compound  symmetry  case  functional  calculated band gap Eg [eV]  lab value
ilmenite-type zinc metagermanate  R-3  (10-10) plane strained biaxially by -1%  RPBE+D3  2.24  -
Sc2In2AlN5  R3m  -  DFT (r2SCAN)  1.43  -
RuLaCa2O6  R-3  -  DFT (r2SCAN)  1.15  -
ordered K0.5Na0.5I  R-3m  (0001) plane strained biaxially by -1.5%  DFT (PBE)  3.83  -
LiInSe2 (LISe)  Pna21  (010) plane strained biaxially by -3%  HSE06@PBE  2.55  unstrained LiInSe2 (Pna21): band gap = 2.83 eV (298 K)
SnSiGe8C2  Cm  -0.8% biaxial strain in the (010) plane  r²SCAN+rVV10  0.00  -
AuSi2N3  Cmc21  (100) plane strained biaxially by -1.2%  DFT (PBEsol)  1.65  -
VW3S8  Imm2  +0.5% uniaxial deformation along [100]  GFN1-xTB (tight binding)  0.00  -
SnPb2I6  P-3m1  (0001) plane strained biaxially by +3%  HSE06@PBE  2.43  -
Ga6ZnSiN8  Pm  -  PBE0@PBE  3.83  -
tetragonal palladium difluoride  -  -  r²SCAN+rVV10  0.00  -
ordered SnS1.25Se0.75  Cm  -  PBEsol+D3  0.45  SnS1.25Se0.75 (alloy, P-3m1): optical gap = 1.71 eV (300 K, piezoreflectance)
HgCd3S3Se  P3m1  -  PBE0@PBE  1.94  -
PbSi3C3Sn  R3m  -  rev-vdW-DF2  0.00  -
ZnCa2Cl6  -  2D sheet  PBE+D3(BJ)  4.64  -
Ba2PCl  R-3m  +1.5% uniaxial deformation along [1-100]  HSE06@PBE  1.67  -